At the SevenNet-l3i5 (machine-learned potential) level, As2Ga3In3Sb4 (#156) shows an elastic modulus C44 of 14.60 GPa, a Poisson's ratio (Voigt–Reuss–Hill average) of 0.305, an empirical-model Hv of 2.471 GPa, a speed of sound (longitudinal, polycrystalline) of 3.316 km s⁻¹, a speed of sound (shear waves, polycrystal) of 1.755 km s⁻¹ and a Debye temperature from elastic wave velocities of 185.9 K.

Experimentally, CuO2Sc (P63/mmc) has a volume of 12.78 Å³/atom (11 K, diffraction). At the r2SCAN meta-GGA level, 2H-CuO2Sc shows a V/N of 12.8 Å³ per atom.